alpha-GaN
functional: GFN1-xTB (tight binding)
atomic volume: 13.0 Å^3/atom
measured: volume = 11.52 Å³/atom (diffraction)

TaNbCo4 (P-3m1), +2% biaxial strain in the (0001) plane
functional: GGA-PBE
atomic volume: 13.0 Å^3/atom

CuInTe2 (I-42d)
functional: optB88-vdW
atomic volume: 31.1 Å^3/atom
measured: volume = 29.33 Å³/atom (diffraction)

FeB4 (Pnnm), at 2.5 GPa
functional: GGA-PBE
atomic volume: 7.2 Å^3/atom
measured: FeB4 (Pnnm) at ambient pressure: volume = 7.28 Å³/atom (diffraction)

BaPbTi2O6 (P4/mmm), biaxial ε∥ = -1.5%, (001) plane
functional: SevenNet-0 (machine-learned potential)
atomic volume: 12.6 Å^3/atom

HfZr2Nb2N5 (Immm)
functional: GGA-PBEsol
atomic volume: 11.2 Å^3/atom

Ga3AlP3Sb (P3m1), -1.5% biaxial strain in the (10-10) plane
functional: PET-OMAD-S+D3(BJ) (machine-learned potential)
atomic volume: 21.1 Å^3/atom

SrAg5 (P6/mmm)
functional: AM05
atomic volume: 21.1 Å^3/atom
measured: volume = 21.47 Å³/atom (diffraction)

ZrMo3N4 (P2/m)
functional: BLYP
atomic volume: 11.1 Å^3/atom

KO3Br (R3m), -3% biaxial strain in the (0001) plane
functional: PBEsol+D3
remark: doubtful: it relaxed to a cell whose proportions differ from the given one's by over 8%
atomic volume: 15.3 Å^3/atom
measured: unstrained KO3Br (R3m): volume = 16.95 Å³/atom (diffraction)

GeSi4 (R3m), -0.75% biaxial strain in the (0001) plane
functional: PET-MAD-S 1.6 (machine-learned potential)
atomic volume: 20.4 Å^3/atom

Cd6SeSTe4 (C222)
functional: PBE+D3(BJ)
atomic volume: 32.0 Å^3/atom

LiAlO2 (P63/mmc)
functional: GGA-PBE
atomic volume: 10.0 Å^3/atom
measured: LiAlO2 (P41212): volume = 10.52 Å³/atom (diffraction)

Ti2CoCu (Pm)
functional: GGA-PBEsol
atomic volume: 13.2 Å^3/atom

TaN (P63/mmc)
functional: r²SCAN
atomic volume: 10.6 Å^3/atom
measured: volume = 9.89 Å³/atom (diffraction)

Zn2SbI (P-6m2)
functional: PET-OMAD-S (machine-learned potential)
atomic volume: 24.5 Å^3/atom